Computed values

When RbClF₂ [C2/m] (on the lattice of CsClF2) is calculated with DFT-PBEsol, the mean nearest-neighbour distance is 2.143 Å and the mean Rb-site bond distance (CN = 6) is 2.991 Å.

We ran optPBE-vdW on KBaAs [P6₃/mmc] and found that its formation energy from the elements is -0.88 eV per atom.

When MgIn2SnAs4 [I-42m] (at 2 GPa) is calculated with DFT-HSE06, the minimum optical phonon frequency ω_min at the Γ point (imaginary modes negative) is 57.78 cm^-1.

We ran DFT-r2SCAN on MoIr3 [Pm-3m] and found that its average volume per atom is 14.4 Å3/atom. When MoIr3 (P63/mmc) is measured, the volume is 14.29 Å³/atom (diffraction).

We ran DFT-PBEsol on CsKAuCl [R3m] and found that its average high-frequency dielectric constant is 3.251, its n∞ (orientational average) is 1.803 and its birefringence Δn (ne − no) is -0.056.

When CdZn₃Se₄ [P4̄m2] (+1.5% biaxial strain in the (110) plane, other dimensions held) is calculated with DFT-r2SCAN (remark: without LO-TO splitting), the highest Γ-point phonon frequency is 224 cm^-1.

We ran DFT-r2SCAN on BaRuIrGe2 [I-4m2] and found that its average DOS within approximately ±0.2 eV of the Fermi level is 0.385 states/eV per atom, its directionally averaged bare plasma frequency is 3.503 eV, its free-carrier plasma energy in the ab plane is 2.963 eV, its c-axis Drude plasma frequency is 4.388 eV, its directionally averaged resistivity–mean free path product is 21.28 10⁻¹⁶ Ω m² and its in-plane ρλ product is 30.42 10⁻¹⁶ Ω m².

When Ir3Pt [R-3m] is calculated with DFT-PBEsol, the cell length a is 2.728 Å, the cell parameter along the c axis is 26.66 Å, the theoretical density is 22.39 g/cm^3 and the mean nearest-neighbour distance is 2.696 Å.